First-principles data

According to GFN1-xTB (tight binding), PbSi3C2Ge2 [Fmm2] has a density of states within about 0.4 eV of the Fermi level of 0.148 states/eV per atom. According to HSE, phosphorus substituting for carbon (PC) in UB2C [R-3m] (1 out of 6) has a density of states within about 0.4 eV of the Fermi level of 0.242 states/eV per atom, a spin polarisation near the Fermi level of 14.69 %, a net spin moment of the cell of 10.93 μB and a largest spin moment on one atom of 1.644 μB. At the HSEsol level, the (10-10) surface of Sc2S [P63/mmc] (8.9 Å film) (remark: doubtful: it includes the strain energy of another functional's geometry) shows a surface energy of 1.3 J/m2. According to HSE, a neutral He interstitial in Ca2FeSbO6 [P21/c] (40-atom cell) (remark: not the ground state) has a computed widest gap near the Fermi level of 3.224 eV, a computed gap between filled and empty levels of 3.224 eV, a net spin moment of the cell of 20 μB and a largest spin moment on one atom of 4.183 μB. Experimentally, undoped LaGaO3 (Pnma) has a band gap of 4.4 eV. At the GGA-PBEsol level, Co substituting for Ga in orthorhombic LaGaO3 [Pnma] (1 in 8) (remark: doubtful: the run may have ended in a false, metastable or unconverged electronic or spin state) shows a computed widest gap near the Fermi level of 1.481 eV. According to HSE, Ba2ScSnO6 (barium scandium tin oxide) [P4/mmm] has a volume of 14 Å³/atom. According to r²SCAN, the (100) surface plane of V2RhGa intermetallic [I4/mmm] (6.2 Å thick layer) has a work function of 4.6 eV. At the MS-PBEl level, the (001) surface plane of W6Mo intermetallic [I4/mmm] (11.0 Å thick layer) (remark: doubtful: it includes the strain energy of another functional's geometry) shows a surface energy of 4.3 J/m2. At the r²SCAN+D3(BJ)-ATM level, the (11-20) surface of YAlCO [R-3m] (3.4 Å film) shows a surface energy of 1.7 J/m2. According to LDA+SOC, Mn3FeNi2 intermetallic [P4/mmm] has a density of states within about 0.2 eV of the Fermi level of 1.207 states/eV per atom, a largest spin moment on one atom of 3.205 μB and a largest orbital moment on one atom, in size of 0.045 μB. According to HSEsol, δ′-dititanium nitride [I4_1/amd] has a density of states within about 0.4 eV of the Fermi level of 0.292 states/eV per atom. At the r²SCAN level, Zr substituting for Nb (site 3 of 4) in Ta2Nb4As3P3 [P1] (1 in 16) shows a substitution energy of -0.5 eV. At the HSE03 level, ScIn2S4 (scandium indium sulfide) [Imma] shows a density of states within about 0.4 eV of the Fermi level of 0.364 states/eV per atom. At the r²SCAN+D3(BJ)-ATM level, a 2D form of Zr3TiS8 (zirconium titanium sulfide) shows an electron affinity of 5.6 eV. According to rVV10, C2N2H5Cl [Cmc2_1] has an electron effective mass of 2.27 m_e. At the r²SCAN level, the (110) surface plane of SrCuGe (strontium copper germanide) [I4_1md] (6.1 Å thick layer) shows a mean distance to the nearest neighbour of 2.601 Å, a distance between the film's outermost nuclei of 4.598 Å and a shortest distance between two atoms of 2.310 Å.